First-principles data

| Crystal | Symmetry | System | experiment | Method | Remark | Result |
|---|---|---|---|---|---|---|
| Li2HN | R3m | - | - | HSE03 | - | computed direct band gap 3.792 eV |
| ordered Sn0.25Ge0.75O2 | C2/m | -1% uniaxial strain along [001] | - | rigid-ion Morse (force field) | - | strain energy per atom 0.955 meV atom⁻¹; uniaxial stress (tension positive) -3.011 GPa |
| AgAu3Sn4 | Pmma | on the lattice of Au3CuSn4 | - | MS2 | - | density of states N(E) averaged over approximately E_F ± 0.4 eV 0.348 states/eV per atom |
| lithium niobate | C2/m | +1.6% uniaxial strain along [010] | unstrained LiNbO3 (R3c): volume 10.62 Å³/atom (diffraction) | LDA | - | atomic volume 11.5 A^3/atom |
| Al2BiLaO6 | R32 | -1.5% biaxial strain in the (0001) plane | - | PBE | - | CBM effective mass 0.33 m_0 |
| fcc aluminum | - | at 6 GPa | - | r2SCAN+D4 | - | density of states N(E) averaged over approximately E_F ± 0.2 eV 0.320 states/eV per atom; Fermi velocity averaged over the Fermi surface 15.67 10⁵ m/s |
| O6Si2SnZn | C2/c | - | - | PBEsol | - | atomic volume 13.4 A^3/atom |
| GeSb4Se4 | P-3m1 | - | - | rev-vdW-DF2 | - | E_f -0.20 eV per atom |
| WSSe | - | sheet | - | PBE | doubtful | E_vac − E_CBM 3.36 eV |
| PtAgGa4 | P4/mmm | - | - | SevenNet-l3i5 (machine-learned potential) | - | E_f -0.18 eV per atom |
| CuPt-ordered Ga0.5Al0.5As | - | - | - | PBE | - | atomic volume 23.6 A^3/atom |
| titanium dioxide(B) | - | -1.2% biaxial strain in the (010) plane | unstrained TiO2 (anatase, I41/amd): electron mass 1 m_e (approximate) | PBEsol | - | CBM effective mass 2.21 m_0 |
| ordered ZnS0.6Se0.4 | R3m | -2% uniaxial strain along [1-100] | - | Stillinger-Weber (force field) | - | strain energy per atom 2.201 meV atom⁻¹; uniaxial stress (tension positive) -1.673 GPa |
| CoMnSe2Zr2 | R3m | -1% biaxial strain in the (0001) plane | - | PBE | - | atomic volume 16.7 A^3/atom |
| Cd2Se3Zn | I-4m2 | +3% biaxial strain in the (001) plane, other dimensions held | unstrained Cd2Se3Zn (alloy, P63mc): band gap 1.99 eV (295 K, photoluminescence) | LDA | - | computed band gap 0.39 eV |
| NbO4V | P-421m | on the lattice of TaNbO4 | - | LAK | - | magnetic moment 0.33 μ_B/atom |